compound	space group	case	method	remark	result	experimental value
Ga5FeU	I4/mmm	-	DFT (PBEsol)	-	density of states within about 0.4 eV of the Fermi level 0.935 states/eV per atom; largest spin moment on one atom 1.498 μB	-
LaCuPb	P63mc	+1.5% biaxial strain in the (10-10) plane, other dimensions held	DFT (r2SCAN)	-	mean distance to the nearest neighbour 2.902 Å; shortest distance from Cu to its first shell of neighbours 2.777 Å; longest distance from Cu to its first shell of neighbours 3.483 Å	-
thiocarbamide	P21/c	-	HSE06+D3	-	calculated smallest direct gap 5.650 eV	-
Al6NiCoPt2	Pm	+3% biaxial strain parallel to (001)	PET-OMat-S (machine-learned potential)	-	energy relative to the unstrained cell 19.84 meV/atom; mean in-plane stress, positive in tension 6.800 GPa	-
neptunium	P4/nmm	-	CHGNet 0.3.0 (machine-learned potential)	doubtful: it relaxed to a cell whose proportions differ from the given one's by over 8%	volume 18.5 Å³/atom	Np (Pnma): volume = 19.22 Å³/atom (diffraction)
W2MoRh	R-3m	-	DFT (r2SCAN)	-	volume 15.5 Å³/atom	-
In3Al3N4As2	P3m1	-	hybrid DFT (HSE06)	-	calculated band gap 0.00 eV	-
Al5In2Sb6As	R3m	ε_biax = -4.5% in the (0001) plane, all other strains zero	DFT (r2SCAN)	-	calculated smallest direct gap 0.386 eV	-
Zn2Cu2Sr3Sb4	P-3m1	-	MACE-MPA-0 (machine-learned potential)	-	shear modulus (Hill average) 22.60 GPa; Young's modulus (Hill average) 57.71 GPa; elastic constant C11 95.16 GPa; elastic constant C12 32.97 GPa; elastic constant C13 26.08 GPa; elastic constant C33 49.58 GPa	-
alpha-MoO3	Pnma	+2.4% biaxial strain in the (010) plane, other dimensions held	r2SCAN+rVV10	-	calculated smallest direct gap 3.368 eV	MoO3 (orthorhombic alpha-MoO3, Pnma): smallest direct gap = 3.2 eV (nanostructure, diffuse reflectance spectroscopy)
ZrRb2Br6	Fm-3m	-	HSE06+SOC	-	calculated smallest direct gap 3.718 eV	-
wadsleyite-type zinc orthosilicate	-	ε_biax = -3.6% in the (100) plane, all other strains zero	rigid-ion Morse (force field)	-	energy relative to the unstrained cell 36.57 meV/atom; mean in-plane stress, positive in tension -18.78 GPa	-
LaY3Hf4O14	R-3m	-0.5% biaxial strain in the (0001) plane	DFT (PBEsol)	-	energy relative to the unstrained cell 0.821 meV/atom; mean in-plane stress, positive in tension -1.789 GPa	-
Cu2SrO2	I41/amd	ε_biax = +1.5% in the (110) plane, all other strains zero	hybrid DFT (HSE06)	-	calculated smallest direct gap 3.273 eV	unstrained Cu2SrO2 (I41/amd): band gap = 3.3 eV (298 K)
Ni4CoRu3	P4/mmm	-	DFT (LDA)	-	calculated band gap 0.00 eV	-
CdCu3S3Se	Pmm2	-	TASK	-	density of states within about 0.2 eV of the Fermi level 0.722 states/eV per atom	-